Calculated properties

* keatite (O2Si) (P4_32_12, tetragonal), uniaxially strained by +1.5% along [001]: GGA-PBEsol strain energy per atom 0.015 meV per atom, uniaxial stress (tension positive) 0.310 GPa
* FePt3Ni12 (P4/mmm), at 8 GPa: r²SCAN atomic volume 11.3 Å³ per atom
* FeIr3 (Pm-3m, cubic), +2.25% [110] uniaxial strain, lateral dimensions fixed: GGA-PBEsol average DOS within approximately ±0.4 eV of the Fermi level 1.121 states/eV per atom, maximum local spin moment 2.396 Bohr magnetons, strain energy per atom 11.65 meV per atom, uniaxial stress (tension positive) 11.99 GPa
* Fe4Ga5Mn (P4/mmm, tetragonal): GGA-PBEsol net magnetization 0.46 μB/atom
* AgBi2ClS3 (P2_1/m, monoclinic), (001) in-plane biaxial strain of -2%: PET-OMAD-S (machine-learned potential) atomic volume 22.2 Å³ per atom; vs experimental value: unstrained AgBi2ClS3 (P21/m): volume = 23.39 Å³/atom (diffraction)
* SnGeO4 (Cmmm), +1.2% biaxial strain in the (100) plane: mBEEF effective mass of electrons 0.20 m₀
* Si6VW2 (Immm, orthorhombic): r²SCAN longest Si bond length in the first coordination shell 2.667 Å
* Na6PO5Br (F-43m): DD-RSH-CAM theoretical band gap 6.26 eV
* Al2C2NZr5 (R-3m, rhombohedral): r²SCAN atomic volume 16.2 Å³ per atom
* ordered GeSe0.25Te0.75 (Cm, monoclinic), (001) in-plane biaxial strain of -1.2%: HSE atomic volume 26.0 Å³ per atom
* CoGa4Mn3 (P4/mmm, tetragonal): GGA-PBEsol atomic volume 12.5 Å³ per atom
* FeGe2 (I4/mcm), +1% uniaxial strain along [100]: r²SCAN net magnetization 0.58 μB/atom